First-principles data

## WAlO₄ in #14
DFT (r2SCAN) results
mean atomic volume: 10.1 Å^3/atom
experimental value: WAlO4 (C2/m): volume = 9.78 Å³/atom (diffraction)